Calculated properties

With DFT (PBEsol), we obtain for Li2SnSiS4 (space group Cm) a V/N of 19.8 Å³/atom.
With r²SCAN+rVV10, we obtain for BaSb2S4 (space group C2/m) a V/N of 26.1 Å³/atom. In the lab, BaSb2S4 (P21/c) shows a volume of 26.58 Å³/atom (diffraction).
With optB86b-vdW, we obtain for alpha-magnesium chloride a ρ of 2.36 g cm⁻³ and an E_compound − E_competing phases of -985 meV per atom. Measurements on it find a density of 2.316 g/cm³ (293 K).
Calculations on MgZnTe2 (space group F-43m) with r2SCAN meta-GGA yield a largest principal effective mass of holes of 0.716 m0 and an energy separation between the highest and second-highest valence bands at the VBM k-point of 0.00 eV.
With r2SCAN meta-GGA, we obtain for CsCl-type MgPd a magnetization M of 0.00 μ_B/atom.
With PBE0, we obtain for simmonsite Na2LiAlF6 a computed band gap E_g of 10.55 eV.
Calculations on GeBrF (space group Pna2_1) with r²SCAN+rVV10 yield a computed band gap E_g of 3.67 eV.
With DFT (PBEsol), we obtain for LiMgGa (space group Pnma) a computed band gap E_g of 0.00 eV.
With r2SCAN meta-GGA, we obtain for Pt2InS3 (space group P-3m1) a width of the spectral range with hyperbolic behavior of 0.00 eV, a chroma of 4, a lightness L* of 67, a CIE a* of -2, a b* of -4 and a lowest of the three principal plasma energies of 2.35 eV.
Calculations on TaNiP2 (space group Pnma) with r2SCAN meta-GGA yield a magnetization M of 0.00 μ_B/atom.
Calculations on CaFeAgAs2 (space group P2_1/c) with HSE06 hybrid DFT yield a V/N of 21.5 Å³/atom.
With r2SCAN meta-GGA, we obtain for ScAuAl (space group Pnma) a computed band gap E_g of 0.00 eV.
With r2SCAN meta-GGA, we obtain for V5CN4 (space group P-6m2) (remark: the magnetic order is undecided) a maximum on-site magnetic moment of 0.19 Bohr magnetons, a magnetization of 0.08 T, a Fermi-level spin polarization magnitude of 29 % and an energy advantage of parallel spin alignment over the best alternative arrangement of 2.5 meV per magnetic atom.
Calculations on bismuth selenide (space group P-3m1) with r²SCAN+rVV10 yield a V/N of 29.6 Å³/atom. In the lab, Bi2Se3 (R-3m) shows a volume of 28.38 Å³/atom (diffraction).
Calculations on K2Mg2O3 (space group P2_1/c) with r²SCAN+rVV10 yield a ρ of 2.80 g cm⁻³, an E_compound − E_competing phases of 32 meV per atom and a cohesive energy of 4.23 eV/atom.
Calculations on CaLa4Ni2N3 (space group Amm2) with r2SCAN meta-GGA yield a ρ of 6.35 g cm⁻³, an E_compound − E_competing phases of 31 meV per atom, a cohesive energy of 5.11 eV/atom and an electronic density of states at the Fermi level N(E_F) of 0.34 per eV per atom.